Computed values

* LuInSi2O7 [C2]: r2SCAN electron effective mass m* 0.46 m₀
* HfSi5Ge6 [P-4m2]: PBE (remark: doubtful: it includes the strain energy of another functional's geometry) ΔEf 0.2 eV per atom
* RuCo [R-3m]: LDA density of states N(E) averaged over approximately EF ± 0.2 eV 1.331 states/eV per atom, ⟨vF⟩ 4.154 10⁵ m/s, max. atomic spin moment ms 0.000 μ_B
* ordered Sn0.5Si0.5O2 [P2]: PBEsol electron effective mass m* 0.45 m₀
* willemite-II silicon nitride: vdW-DF-C09 ΔEf -1.4 eV per atom [experimental value: Si3N4 (β, P63): formation enthalpy = -852 kJ/mol]
* ordered Al0.5Ga1.5O3 [Cm], ε_biax = +2% in the (010) plane: PBE0@PBE calculated band gap Eg 4.9 eV [experimental value: Al0.5Ga1.5O3 (alloy, monoclinic beta, C2/m): band gap = 5.15 eV (film, XPS energy loss onset)]
* YVB4 [Pmmm], with the lattice vectors of YNbB4: PBE density of states N(E) averaged over approximately EF ± 0.2 eV 0.291 states/eV per atom
* DyNiAl4 [Cmcm]: PBE mean atomic volume 17 Å³ per atom
* AuCu3OS [R3m]: PBE (remark: doubtful) hole conductivity effective mass (directional harmonic mean) 0.496 m₀, Poisson's ratio (Voigt–Reuss–Hill average) 0.474, polycrystalline longitudinal sound velocity 3.630 km s⁻¹, aggregate shear-wave velocity VS 0.799 km s⁻¹, Debye temperature ΘD from the average sound velocity 104.5 K
* zirconium dibromide (ZrBr2) [Fm-3m]: BLYP density of states N(E) averaged over approximately EF ± 0.2 eV 2.029 states/eV per atom, ⟨vF⟩ 1.614 10⁵ m/s, free-carrier plasma energy averaged over all directions 2.692 eV, directionally averaged resistivity–mean free path product 12.31 10⁻¹⁶ Ω m²
* Ta4BC [P4/mcc]: PBEsol ΔEf -0.4 eV per atom
* Sc2InB2N5 [Immm]: r²SCAN+rVV10 calculated band gap Eg 0.0 eV
* Ga2CS [R3m]: LDA hole conductivity effective mass (directional harmonic mean) 0.299 m₀
* PbSiGe2 [P3m1], ε_biax = -0.8% in the (0001) plane: PBE cell length a 4.185 Å, c 21.34 Å, calculated density 5.857 g cm⁻³, nearest-neighbor distance averaged over all atoms 2.548 Å, minimum distance from Ge to its nearest neighbors 2.415 Å, maximum first-shell bond length around germanium 2.795 Å
* CdZnO2 [P3m1], -1.5% biaxial strain in the (0001) plane: PBEsol0 calculated band gap Eg 2.0 eV
* CaCdCl4 [P2/m]: HSE06@PBE calculated Eg (direct) 5.133 eV
* Hf2NbN3 [P-3m1], [0001] axis strained uniaxially by +3%: PBEsol cell length a 3.125 Å, c 7.922 Å, calculated density 12.19 g cm⁻³, nearest-neighbor distance averaged over all atoms 2.222 Å, minimum distance from Nb to its nearest neighbors 2.242 Å, maximum first-shell bond length around niobium 2.242 Å
* YScAl2As4 [R-3m]: r2SCAN calculated band gap Eg 0.0 eV
* LaTiO2Se [P4/mmm]: SevenNet-0 (machine-learned potential) C44 15.82 GPa, Poisson's ratio (Voigt–Reuss–Hill average) 0.357
* LiMn2HgF7 [Imma]: r2SCAN total magnetic moment per atom 0.0 μB per atom
* HfGeSi2N4O2 [P1]: PBE (remark: doubtful) electron effective mass m* 0.51 m₀
* ordered Al0.5Ga0.5N [P3m1], [1-100] axis strained uniaxially by -0.5%: PBE average Poisson strain 0.118 %
* Nb2Ta3Ru3 [R-3m], 3 GPa: PW91 density of states N(E) averaged over approximately EF ± 0.2 eV 0.974 states/eV per atom
* vanadium nitride (VN) [P-6m2], with the lattice vectors of NbN: r2SCAN (remark: without LO-TO splitting) maximum zone-center phonon frequency (no LO-TO splitting) 373 cm⁻¹
* strontium disilicide (SrSi2) [R-3m]: MACE-MPA-0 (machine-learned potential) C44 41.25 GPa, Poisson's ratio (Voigt–Reuss–Hill average) 0.254, polycrystalline longitudinal sound velocity 5.829 km s⁻¹, aggregate shear-wave velocity VS 3.348 km s⁻¹, Debye temperature ΘD from the average sound velocity 384.7 K [experimental value: SrSi2 (P4332): Debye temperature = 380 K (polycrystal, from elastic constants, quoted from Hashimoto et al.)]
* HfZn [Pm-3m]: PET-OMat-S (machine-learned potential) Hill-averaged shear modulus GH 42.02 GPa, Hill-averaged Young's modulus 112.3 GPa, C11 137.7 GPa, C12 102.7 GPa, C44 74.43 GPa, Poisson's ratio (Voigt–Reuss–Hill average) 0.336
* Ga2NP [P3m1], ε_biax = -1.5% in the (0001) plane: r2SCAN density of states N(E) averaged over approximately EF ± 0.2 eV 0.072 states/eV per atom
* TlScS2 [P6_3/mmc], ε_biax = -1% in the (0001) plane: PBEsol energy difference ΔE with respect to the unstrained lattice 1.530 meV atom⁻¹, mean in-plane normal stress in the tension-positive convention -1.123 GPa
* Sb2S3 [P-3m1]: PBE+D3(BJ) C33 42.52 GPa, C44 11.47 GPa, Poisson's ratio (Voigt–Reuss–Hill average) 0.284
* RuPdIr2Si8 [P2/m], 2.5 GPa: optB88-vdW density of states N(E) averaged over approximately EF ± 0.4 eV 0.360 states/eV per atom
* ordered CuCl0.5Br0.5 [P3m1]: PET-MAD-S 1.6 (machine-learned potential) (remark: without LO-TO splitting) maximum zone-center phonon frequency (no LO-TO splitting) 254 cm⁻¹
* LaLuO3 [P21/m]: PBEsol frequency of the lowest Γ-point optical mode (negative values denote imaginary frequencies) 77.34 cm⁻¹, average ε∞ 4.785, n∞ (orientational average) 2.188